Computed values

| Crystal | Symmetry | System | Theory | Remark | Atomic volume [Å3/atom] | observed |
|---|---|---|---|---|---|---|
| CaOsO$_{3}$ | I4/mcm | - | SevenNet-l3i5 (machine-learned potential) | - | 11.9 | - |
| In$_{4}$P$_{2}$AsSb | Amm2 | - | PBEsol+D3(BJ) | - | 27.3 | - |
| NbW$_{3}$Se$_{8}$ | Pmm2 | - | rev-vdW-DF2 | - | 20.9 | - |
| InNiO3 | P4mm | - | PBE | not the ground state | 11.8 | - |
| A15 Ta$_{3}$Si | Pm$\bar{3}$n | - | SevenNet-l3i5 (machine-learned potential) | - | 16.7 | - |
| Sr$_{2}$NiTeO$_{6}$ | I4/m | - | PBE | not the ground state | 12.8 | Sr2NiTeO6 (C2/m): volume = 12.34 Å³/atom (diffraction) |
| Mn$_{6}$IrPd | P$\bar{6}$m2 | -1.6% uniaxial strain along [0001] | PBE | - | 11.7 | - |
| α-cristobalite SiO2 | P41212 | - | PBEsol | - | 14.9 | volume = 14.27 Å³/atom (diffraction) |
| PrHg$_{2}$ | P6/mmm | - | CHGNet 0.3.0 (machine-learned potential) | not the ground state | 26.5 | - |
| Cd$_{5}$HgS$_{3}$Se$_{3}$ | Cm | +2% biaxial strain in the (001) plane | Stillinger-Weber (force field) | - | 27.0 | - |
| AgC$_{12}$ | P6/mmm | - | rev-vdW-DF2 | - | 11.8 | - |
| rhombohedral Ba$_{2}$BiTaO$_{6}$ | - | -2% biaxial strain in the (0001) plane | revTPSS | - | 15.7 | - |
| B2 TiRu | Pm-3m | - | r2SCAN | - | 14.5 | volume = 14.47 Å³/atom (diffraction) |
| BaPt$_{5}$ | P6/mmm | - | r2SCAN | - | 19.4 | - |
| InGa3P3As | P3m1 | - | AM05 | - | 22.4 | - |
| WMo3S8 | Cm | -2% uniaxial strain along [010] | GFN1-xTB (tight binding) | doubtful: it relaxed to a cell whose proportions differ from the given one's by over 8% | 17.2 | - |
| natisite-type Li$_{2}$TiSiO$_{5}$ | - | +0.75% biaxial strain in the (001) plane | rigid-ion Morse (force field) | doubtful: it relaxed to a cell whose proportions differ from the given one's by over 8% | 9.8 | - |
| ordered Zn$_{0.5}$Hg$_{0.5}$Te | R3m | -1% biaxial strain in the (0001) plane | PET-OMAD-S (machine-learned potential) | - | 30.9 | - |
| CoNiPBr | P3m1 | - | PBE | - | 17.9 | - |
| InGa$_{3}$PAs$_{3}$ | Pm | -2.25% uniaxial strain along [010] | MACE-MPA-0+D3(BJ) (machine-learned potential) | - | 23.4 | - |
| LiPb | P-6m2 | - | PBEsol | - | 22.9 | LiPb (R-3m): volume = 22.21 Å³/atom (diffraction) |
| SrFeCdBi | I4/mmm | - | MACE-MPA-0 (machine-learned potential) | - | 27.1 | - |
| Zr$_{2}$Si$_{3}$C$_{5}$ | R3m | - | MACE-MPA-0 (machine-learned potential) | - | 13.0 | - |
| CGeSi$_{4}$ | Imm2 | - | PET-MAD-S 1.6 (machine-learned potential) | - | 16.7 | - |